Simulation summary

compound & space group & case & functional & remark & result & lab value \\
\hline
Si2O3 & P-62c & - & r2SCAN & - & electronic part of the relative permittivity (ε_el) 2.64; wavenumber of the lowest optical phonon at the Γ point -21 cm-1; max. Gamma-point phonon frequency (incl. LO/TO splitting) 1208 cm-1 & - \\
ZnTe2 & Pa-3 & (100) slab & r²SCAN+rVV10 & - & valence band maximum below the vacuum level 4.79 eV & - \\
BaSr2Al2Ge2 & Immm & - & r2SCAN & - & average volume per atom 29.6 Å³/atom & - \\
Mg2TaN3 & Cmc2_1 & - & PBEsol & - & G 48 GPa; Young's modulus E 128 GPa & - \\
Na2O & Fm-3m & - & DD-r²SCANH & - & offset of the lowest direct gap above the band gap computed with DD-r²SCANH 0.00 eV & - \\
ZnGa2SiAs4 & I-42m & - & HSE06 & - & computed energy band gap 1.68 eV & - \\
Hf3Ti7O20 & P2/c & gap: HSE06, wavelength: 589, thickness: 500 & r²SCAN with independent particles and HSE06's gap, at long wavelengths & - & independent-particle refractive index in the long-wavelength limit 2.29; long-wavelength birefringence in the independent-particle approximation 0.132 & - \\
InSb2Se4Cl & C2/m & - & r²SCAN+rVV10 & - & G 16 GPa; Young's modulus E 41 GPa & - \\
V2Mo3H & I-4m2 & - & PBEsol & - & density 8.74 g cm⁻³; total DOS at the Fermi energy 0.42 per eV per atom & - \\
Ca3V2O8 & C2/c & - & r²SCAN+U & - & density 3.50 g cm⁻³; energy relative to the most stable decomposition products -7 meV per atom & Ca3V2O8 (II, trigonal, R3c): density 3.177 g/cm³ (X-ray) \\
FeVO4 & Cmcm & - & r²SCAN+U & - & average volume per atom 11.9 Å³/atom & volume 11.86 Å³/atom (diffraction) \\
ZnAlF5 & C2/c & - & r2SCAN & - & density 3.95 g cm⁻³; energy relative to the most stable decomposition products 41 meV per atom; cohesive energy 4.63 eV/atom & - \\
ZnAs & Pbca & temperature: 300, bands: hse06, carriers: electrons, doping: 19 & AMSET without the carriers' screening of phonons (r²SCAN's bands fitted to HSE06's, with spin-orbit coupling) & - & μ_n at room temperature from AMSET 463 cm²/Vs; electron drift mobility along the second-best axis at room temperature from AMSET 462 cm²/Vs; relative contribution of polar optical phonons to electron scattering in the pure crystal at room temperature 96 %; polar optical phonon scattering rate of electrons in the pure crystal at room temperature 18.1 per ps; AMSET-calculated mobility at room temperature for an electron concentration of 10¹⁹ cm⁻³ 329 cm²/Vs; AMSET n-type conductivity at room temperature for n = 10¹⁹ cm⁻³ 528 S/cm & - \\
KNa9(CN2)4(N3)2 & P4/mmm & - & r2SCAN & - & total magnetic moment per atom 0.00 Bohr magnetons per atom & - \\
Ca2Fe6AlTi6TaO24 & R-3 & - & r²SCAN+U & the magnetic order is undecided & highest magnetic moment on any atom 3.41 Bohr magnetons; saturation magnetization 0.67 T; E(lowest non-FM order) − E(FM) -0.4 meV per magnetic atom & - \\
AlPSe4 & I-4 & - & r2SCAN & - & total magnetic moment per atom 0.00 Bohr magnetons per atom & - \\
FeNiSi2 & P21 & - & r2SCAN & the magnetic order is undecided & highest magnetic moment on any atom 0.50 Bohr magnetons; saturation magnetization 0.00 T; abs(P(E_F)) 0.00 %; E(lowest non-FM order) − E(FM) -2 meV per magnetic atom & - \\
CsHf4Zr6As8Te4 & P2/m & - & r2SCAN & - & density 7.17 g cm⁻³; energy relative to the most stable decomposition products 34 meV per atom; cohesive energy 5.22 eV/atom; total DOS at the Fermi energy 0.36 per eV per atom & - \\
ScTiO3 & Cc & (111) slab & r2SCAN & - & specific surface energy 1.38 J m⁻² & - \\
YSbO4 & P2/c & - & r2SCAN & - & total magnetic moment per atom 0.00 Bohr magnetons per atom & - \\
BaMgBe4 & P6/mmm & spin-orbit: if heavy & isotropic Eliashberg theory in r²SCAN & - & isotropic Eliashberg T_c (r2SCAN, SOC-corrected where applicable) 1.9 K & - \\
CdGeN2 & I-42d & - & HSE06 & - & computed E_g^dir 2.05 eV; computed band gap with SOC 2.05 eV; density 6.81 g cm⁻³; energy relative to the most stable decomposition products 72 meV per atom & - \\
chalcopyrite-type CuPN2 & - & - & r²SCAN+rVV10 & - & density 5.35 g cm⁻³; energy relative to the most stable decomposition products -14 meV per atom; cohesive energy 4.64 eV/atom & - \\
CuBeSi3 & R3m & - & Meep, on r²SCAN & - & wire-grid polarisation extinction ratio for 365 nm light 45.2 dB; wire-grid polarizer transmittance at 365 nm 58 % & - \\